Simulation summary

Calculations on GaInO$_6$Zn$_3$ [R3m] with r2SCAN meta-GGA yield a volume of 11.8 Å³/atom.
With r2SCAN meta-GGA, we obtain for OScV [P4/nmm] a volume of 12.1 Å³/atom.
Calculations on Al$_2$Cu$_3$Pt$_3$ [Pmmm] with DFT (PBEsol) yield a volume of 13.3 Å³/atom.
In the lab, PdSb (P63/mmc) shows a volume of 20.10 Å³/atom (diffraction). Calculations on sudburyite (palladium antimonide) with DFT (PBEsol) yield a volume of 20.2 Å³/atom.
With r2SCAN meta-GGA, we obtain for Ag$_3$Cd$_2$K [Cmcm] a volume of 25.2 Å³/atom.
Calculations on LiCaN [Pnma] with optB86b-vdW yield a volume of 14.1 Å³/atom.
Calculations on Ca$_3$GdTe$_4$ [Pmmm] with r2SCAN meta-GGA yield a volume of 31.6 Å³/atom.
When Bi2O6Sr (P-31m) is measured, the volume is 15.77 Å³/atom (diffraction). With HSE06+D3, we obtain for Bi$_2$O$_6$Sr [P$\bar{3}$1m] a volume of 15.4 Å³/atom.
Calculations on BaIn$_2$Sb$_4$ [Pnma] with HSE06 hybrid DFT yield a volume of 33.0 Å³/atom.
With r2SCAN meta-GGA, we obtain for Zr3Cd2O [P4132] a volume of 17.9 Å³/atom.
Calculations on Er$_5$Ni$_2$Sb [I4/mcm] (without spin polarization) with r2SCAN meta-GGA yield a volume of 23.2 Å³/atom.
With r²SCAN+U+rVV10, we obtain for Cl$_6$HfMn [P$\bar{3}$1c] a volume of 25.4 Å³/atom.
With r²SCAN+rVV10, we obtain for Al2BiP [I-42d] a volume of 25.4 Å³/atom.
Calculations on O$_6$SnTi$_2$ [P4$_2$/mnm] with r2SCAN meta-GGA yield a volume of 11.0 Å³/atom.
With r²SCAN+rVV10, we obtain for cesium metatitanate (Cs$_2$TiO$_3$) [Cmcm] a volume of 19.3 Å³/atom.
As measured, ZrNiSn (F-43m) has a volume of 19.04 Å³/atom (diffraction). Calculations on zirconium nickel tin half-Heusler with r2SCAN meta-GGA yield a volume of 19.1 Å³/atom.
Calculations on LaPRh$_3$ [P4mm] with r2SCAN meta-GGA yield a volume of 17.3 Å³/atom.
Calculations on TcTiW [Cmcm] with r2SCAN meta-GGA yield a volume of 15.2 Å³/atom.
With r2SCAN meta-GGA, we obtain for MnSb$_2$Sr [P4/nmm] a volume of 28.5 Å³/atom.
Calculations on Nb$_2$O$_6$Y [C2/m] with r²SCAN+rVV10 yield a volume of 13.5 Å³/atom.
With HSE06 hybrid DFT, we obtain for γ-silver tungstate [Fd$\bar{3}$m] a volume of 15.0 Å³/atom.
With r2SCAN meta-GGA, we obtain for Ca2Rh3Al [R-3m] a volume of 17.7 Å³/atom.
Calculations on AlC$_4$Sc$_3$ [Immm] with r2SCAN meta-GGA yield a volume of 11.6 Å³/atom.
With r2SCAN meta-GGA, we obtain for CLa$_3$S$_2$ [C2/m] a volume of 24.3 Å³/atom.